Ru5Ge (P-3m1, No. 164)
functional: r2SCAN
density ρ: 11.53 g/cm3
nearest-neighbor distance averaged over all atoms: 2.546 Å
unit-cell edge length a: 4.257 Å
c-axis lattice parameter: 5.303 Å
average first-shell bond length around the Ru site: 2.720 Å

In2AlGaN3P (Cm, No. 8)
functional: r2SCAN
density ρ: 5.432 g/cm3
nearest-neighbor distance averaged over all atoms: 2.052 Å
unit-cell edge length a: 13.11 Å
cell parameter along the b axis: 3.426 Å
c-axis lattice parameter: 6.079 Å
β (conventional cell): 116.6 deg

L21 ZrPd2Al, +2% (001) biaxial strain
functional: r2SCAN
density ρ: 8.211 g/cm3
nearest-neighbor distance averaged over all atoms: 2.793 Å
shortest center-to-vertex distance in the Pd coordination polyhedron: 2.793 Å
maximum first-shell bond length around palladium: 2.793 Å
out-of-plane strain normal to (001): -2.856 %

TaSi4C3Ge2 (Cm, No. 8)
functional: r2SCAN
density ρ: 5.521 g/cm3
nearest-neighbor distance averaged over all atoms: 2.011 Å
unit-cell edge length a: 10.09 Å
cell parameter along the b axis: 3.064 Å
c-axis lattice parameter: 9.852 Å
β (conventional cell): 110.5 deg

Pt2TeSSe2 (C2/m, No. 12)
functional: r2SCAN+D3(BJ)
density ρ: 8.864 g/cm3
nearest-neighbor distance averaged over all atoms: 2.487 Å
unit-cell edge length a: 10.95 Å
cell parameter along the b axis: 7.464 Å
c-axis lattice parameter: 8.428 Å
β (conventional cell): 129.7 deg

TaW2Ti (Pm, No. 6)
functional: r2SCAN
density ρ: 15.04 g/cm3
nearest-neighbor distance averaged over all atoms: 2.738 Å
unit-cell edge length a: 2.792 Å
cell parameter along the b axis: 4.531 Å
c-axis lattice parameter: 5.294 Å
β (conventional cell): 100.6 deg

ScPS2 (Cm, No. 8)
functional: PBEsol
density ρ: 2.596 g/cm3
nearest-neighbor distance averaged over all atoms: 2.304 Å
unit-cell edge length a: 15.68 Å
cell parameter along the b axis: 3.570 Å
c-axis lattice parameter: 6.464 Å
β (conventional cell): 98.05 deg

InGa2AlAs4 (Amm2)
functional: r2SCAN
density ρ: 4.991 g/cm3
nearest-neighbor distance averaged over all atoms: 2.476 Å
unit-cell edge length a: 4.086 Å
cell parameter along the b axis: 8.170 Å
c-axis lattice parameter: 11.58 Å
mean As-site bond distance (CN = 4): 2.505 Å

SrPdAs (P6_3/mmc, No. 194)
functional: r2SCAN
density ρ: 6.272 g/cm3
nearest-neighbor distance averaged over all atoms: 2.760 Å
unit-cell edge length a: 4.280 Å
c-axis lattice parameter: 8.976 Å
mean As-site bond distance (CN = 3): 2.471 Å
observed: a = 4.242, c = 9.01 Å (295 K, powder XRD)

CaHfCu2 (P4/mmm, No. 123)
functional: r2SCAN
density ρ: 7.475 g/cm3
nearest-neighbor distance averaged over all atoms: 2.818 Å
unit-cell edge length a: 3.341 Å
c-axis lattice parameter: 6.877 Å
mean Cu-site bond distance (CN = 5): 2.717 Å

Zr3TaSi4Te4 (I4mm, No. 107)
functional: r2SCAN+D3(BJ)
density ρ: 6.785 g/cm3
nearest-neighbor distance averaged over all atoms: 2.735 Å
unit-cell edge length a: 5.130 Å
c-axis lattice parameter: 20.03 Å
mean Ta–neighbor distance (8 nearest neighbors): 2.803 Å
mean Zr–neighbor distance (8 nearest neighbors): 2.847 Å

TaNb5Cd3Ag (Amm2, No. 38)
functional: r2SCAN
density ρ: 9.646 g/cm3
nearest-neighbor distance averaged over all atoms: 2.836 Å
unit-cell edge length a: 4.785 Å
cell parameter along the b axis: 4.785 Å
c-axis lattice parameter: 16.40 Å
mean Ta–neighbor distance (8 nearest neighbors): 2.795 Å

Mg3HgO4 (P-6m2, No. 187)
functional: HSE06
density ρ: 5.408 g/cm3
nearest-neighbor distance averaged over all atoms: 2.060 Å
unit-cell edge length a: 3.631 Å
c-axis lattice parameter: 9.075 Å
mean Hg-site bond distance (CN = 5): 2.259 Å

Sc4Ga3Si5 (Cm, No. 8)
functional: r2SCAN
density ρ: 4.226 g/cm3
nearest-neighbor distance averaged over all atoms: 2.620 Å
unit-cell edge length a: 7.781 Å
cell parameter along the b axis: 7.574 Å
c-axis lattice parameter: 7.308 Å
β (conventional cell): 105.0 deg

Ba2SrCa7Zn2 (I4mm)
functional: r2SCAN
density ρ: 2.636 g/cm3
nearest-neighbor distance averaged over all atoms: 3.572 Å
unit-cell edge length a: 5.512 Å
c-axis lattice parameter: 32.08 Å
mean Zn-site bond distance (CN = 8): 3.266 Å

MgTaNi2 (P4/mmm, No. 123)
functional: r2SCAN
density ρ: 9.062 g/cm3
nearest-neighbor distance averaged over all atoms: 2.618 Å
unit-cell edge length a: 3.086 Å
c-axis lattice parameter: 6.209 Å
mean Ni-site bond distance (CN = 14): 2.859 Å

Hf3VN4 (Pmm2)
functional: r2SCAN
density ρ: 12.21 g/cm3
nearest-neighbor distance averaged over all atoms: 2.203 Å
unit-cell edge length a: 3.063 Å
cell parameter along the b axis: 5.394 Å
c-axis lattice parameter: 5.289 Å
mean V-site bond distance (CN = 6): 2.186 Å

Hf5GeN8 (R-3m)
functional: r2SCAN
density ρ: 10.03 g/cm3
nearest-neighbor distance averaged over all atoms: 2.085 Å
unit-cell edge length a: 6.385 Å
c-axis lattice parameter: 15.16 Å
mean Ge–neighbor distance (4 nearest neighbors): 2.099 Å
mean Hf–neighbor distance (4 nearest neighbors): 2.135 Å

YSbO2F2 (P-4m2)
functional: r2SCAN
density ρ: 5.714 g/cm3
nearest-neighbor distance averaged over all atoms: 2.279 Å
unit-cell edge length a: 3.848 Å
c-axis lattice parameter: 5.509 Å
mean Sb-site bond distance (CN = 8): 2.400 Å

CsInS2 (C2/c, No. 15)
functional: r2SCAN
density ρ: 3.661 g/cm3
nearest-neighbor distance averaged over all atoms: 2.771 Å
cell parameter along the b axis: 11.91 Å
c-axis lattice parameter: 6.479 Å
β (conventional cell): 117.6 deg
mean In-site bond distance (CN = 4): 2.484 Å

Sc2TiZnC (P4/mmm, No. 123)
functional: r2SCAN
density ρ: 4.271 g/cm3
nearest-neighbor distance averaged over all atoms: 2.344 Å
unit-cell edge length a: 4.470 Å
c-axis lattice parameter: 4.187 Å
mean Zn-site bond distance (CN = 12): 3.095 Å

PtCu (P4/mmm, No. 123)
functional: r2SCAN
density ρ: 15.94 g/cm3
nearest-neighbor distance averaged over all atoms: 2.637 Å
unit-cell edge length a: 2.752 Å
c-axis lattice parameter: 3.558 Å
mean Cu-site bond distance (CN = 12): 2.675 Å
observed: PtCu (hongshiite, R-3m): density = 15.63 g/cm³

VWSe2Te2 (P-6m2)
functional: r2SCAN+rVV10
density ρ: 7.762 g/cm3
nearest-neighbor distance averaged over all atoms: 2.613 Å
unit-cell edge length a: 3.428 Å
c-axis lattice parameter: 13.62 Å
mean V-site bond distance (CN = 6): 2.666 Å

CsKGa2Pb2 (P4mm)
functional: PBEsol
density ρ: 5.913 g/cm3
nearest-neighbor distance averaged over all atoms: 3.149 Å
unit-cell edge length a: 4.820 Å
c-axis lattice parameter: 8.773 Å
mean Ga-site bond distance (CN = 4): 2.921 Å

inverse Heusler Fe2CoSi (F-43m, No. 216)
functional: r2SCAN
density ρ: 7.657 g/cm3
nearest-neighbor distance averaged over all atoms: 2.410 Å
unit-cell edge length a: 5.565 Å
mean Si-site bond distance (CN = 8): 2.410 Å
observed: a = 5.64 Å (polycrystal, 295 K, powder X-ray diffraction)

Ti3P (Pm-3n, No. 223)
functional: r2SCAN
density ρ: 4.915 g/cm3
nearest-neighbor distance averaged over all atoms: 2.525 Å
unit-cell edge length a: 4.904 Å
mean Ti-site bond distance (CN = 14): 2.850 Å
observed: Ti3P (P42/n): density = 4.64 g/cm³ (X-ray)

TaNbRh4Al6 (I4/mmm, No. 139)
functional: r2SCAN
density ρ: 8.188 g/cm3
nearest-neighbor distance averaged over all atoms: 2.611 Å
unit-cell edge length a: 4.164 Å
c-axis lattice parameter: 19.82 Å
mean Nb–neighbor distance (12 nearest neighbors): 2.884 Å
mean Ta–neighbor distance (12 nearest neighbors): 2.884 Å

GaIn2AlN4 (Cmmm, No. 65)
functional: HSE06
density ρ: 7.186 g/cm3
nearest-neighbor distance averaged over all atoms: 2.081 Å
unit-cell edge length a: 6.243 Å
cell parameter along the b axis: 9.112 Å
c-axis lattice parameter: 3.107 Å
mean Ga-site bond distance (CN = 6): 2.275 Å

Al4SbN3 (P2_1, No. 4)
functional: HSE06
density ρ: 3.957 g/cm3
nearest-neighbor distance averaged over all atoms: 1.977 Å
unit-cell edge length a: 6.099 Å
cell parameter along the b axis: 5.489 Å
c-axis lattice parameter: 7.060 Å
β (conventional cell): 105.2 deg

Ba2Cd2Cu4ZnHg (C222, No. 21)
functional: PBEsol
density ρ: 7.871 g/cm3
nearest-neighbor distance averaged over all atoms: 2.720 Å
unit-cell edge length a: 6.234 Å
cell parameter along the b axis: 11.02 Å
c-axis lattice parameter: 6.263 Å
mean Zn–neighbor distance (4 nearest neighbors): 2.592 Å

Ti2C (P-31m, No. 162)
functional: r2SCAN
density ρ: 4.590 g/cm3
nearest-neighbor distance averaged over all atoms: 2.124 Å
unit-cell edge length a: 5.236 Å
c-axis lattice parameter: 4.925 Å
mean Ti-site bond distance (CN = 3): 2.131 Å

Ca6Al3GaAs8 (P1, No. 1)
functional: r2SCAN
density ρ: 3.775 g/cm3
nearest-neighbor distance averaged over all atoms: 2.608 Å
unit-cell edge length a: 6.636 Å
cell parameter along the b axis: 8.225 Å
c-axis lattice parameter: 8.235 Å
mean Al–neighbor distance (4 nearest neighbors): 2.469 Å